Ba3CaS4 (space group Cmmm) by PET-OMAD-S (machine-learned potential) -> VRH shear modulus G 26.38 GPa, Hill-averaged Young's modulus 67.12 GPa, ν (Hill average) 0.272, polycrystalline longitudinal sound velocity 4.549 km s⁻¹, transverse wave speed cT in a polycrystalline solid 2.545 km s⁻¹, Debye temperature from elastic constants 272.7 K
ZrAg5 (space group P4/mmm) by EAM (force field) -> VRH shear modulus G 25.67 GPa, Hill-averaged Young's modulus 70.88 GPa, C11 129.5 GPa, C12 67.10 GPa, C13 96.71 GPa, C33 119.6 GPa
MgAlNS (space group P4/mmm) by PET-OMat-S+D3(BJ) (machine-learned potential) -> VRH shear modulus G 99.95 GPa, Hill-averaged Young's modulus 237.6 GPa, C11 285.0 GPa, C12 45.96 GPa, C13 62.68 GPa, C33 234.1 GPa
RbCrS2 (space group R3m) by PBEsol0 -> VRH shear modulus G 38.75 GPa, Hill-averaged Young's modulus 96.55 GPa, C11 118.5 GPa, C12 38.17 GPa, C13 32.42 GPa, C33 126.9 GPa
HfTiOS (space group P63mc) by MACE-MPA-0 (machine-learned potential) (remark: doubtful: it relaxed to a cell whose proportions differ from the given one's by over 8%) -> VRH shear modulus G 59.33 GPa, Hill-averaged Young's modulus 156.7 GPa, C11 202.7 GPa, C12 92.26 GPa, C13 120.7 GPa, C33 259.3 GPa
Hf2Zr2CN3 (space group P3m1) by SevenNet-l3i5 (machine-learned potential) -> VRH shear modulus G 122.8 GPa, Hill-averaged Young's modulus 316.1 GPa, C11 429.6 GPa, C12 169.3 GPa, C13 143.1 GPa, C33 460.9 GPa
CuCo3Pt2 (space group P2/m) by PET-OMat-S (machine-learned potential) -> VRH shear modulus G 87.70 GPa, Hill-averaged Young's modulus 226.1 GPa, ν (Hill average) 0.289, polycrystalline longitudinal sound velocity 4.669 km s⁻¹, transverse wave speed cT in a polycrystalline solid 2.543 km s⁻¹, Debye temperature from elastic constants 360.4 K
YTa3Al8 (space group R3m) by MACE-MPA-0 (machine-learned potential) -> VRH shear modulus G 82.30 GPa, Hill-averaged Young's modulus 209.9 GPa, C11 264.0 GPa, C12 108.8 GPa, C13 93.61 GPa, C33 281.1 GPa
HgTe (space group F-43m) by PBEsol -> VRH shear modulus G 14.26 GPa, Hill-averaged Young's modulus 38.42 GPa, C11 52.55 GPa, C12 36.56 GPa, C44 21.00 GPa, ν (Hill average) 0.347; vs experiment: shear modulus = 14.6 GPa (290 K, Hill average from single-crystal stiffnesses), Young's modulus = 39.4 GPa (290 K, Hill average from single-crystal stiffnesses), C11 = 54.8 GPa (zincblende, 290 K), C12 = 38.1 GPa (zincblende, 290 K), C44 = 20.4 GPa (single crystal, 290 K), Poisson's ratio = 0.344 (isotropic average of measured elastic constants)
CuAuBi3 (space group P21/m) by PET-OMat-S (machine-learned potential) -> VRH shear modulus G 12.20 GPa, Hill-averaged Young's modulus 33.95 GPa, ν (Hill average) 0.391, polycrystalline longitudinal sound velocity 2.456 km s⁻¹, transverse wave speed cT in a polycrystalline solid 1.037 km s⁻¹, Debye temperature from elastic constants 117.9 K
Y3Sc2InN6 (space group P4/mmm) by PET-MAD-S 1.6 (machine-learned potential) -> VRH shear modulus G 121.5 GPa, Hill-averaged Young's modulus 291.7 GPa, C11 334.6 GPa, C12 74.56 GPa, C13 83.66 GPa, C33 307.9 GPa
AcInSe2 (space group R-3m) by PET-OMat-S (machine-learned potential) -> VRH shear modulus G 16.00 GPa, Hill-averaged Young's modulus 41.07 GPa, C11 58.88 GPa, C12 20.76 GPa, C13 21.93 GPa, C33 41.04 GPa